DFT results

We ran r²SCAN+D3(BJ) on As substituting for Te in BiSbSe2Te (space group R3m) (1 in 7) and found that its calculated maximum bandgap in the neighbourhood of the Fermi energy is 0.422 eV and its calculated HOMO-LUMO energy gap ΔE_HL is 0.000 eV. In the lab, undoped BiSbSe2Te (alloy, R-3m) shows a band gap of 0.16 eV (300 K, onset of infrared transmittance). We ran r2SCAN on Bi incorporated on the Se sublattice (next to 1 Sn and 2 Ti) in a sheet of TiSnSe₄ (with 12.5% bismuth) and found that its density of electronic states g(E) within roughly 0.4 eV on either side of the Fermi level is 0.262 states/eV per atom. When trigonal SnGe₄Si(11-20) (space group P3m1) (film thickness: 6.1 Å, termination: H) is calculated with PBEsol, the film thickness t between the outermost non-hydrogen atom centers is 4.326 Å and the closest contact distance among atoms other than hydrogen is 2.396 Å. We ran LDA on ilmenite sodium metaantimonate(11-20) (t_film = 8.0 Å) and found that its calculated min. direct gap is 1.800 eV. Measurements on bulk NaSbO3 (ilmenite, R-3) find a band gap of 3.6 eV.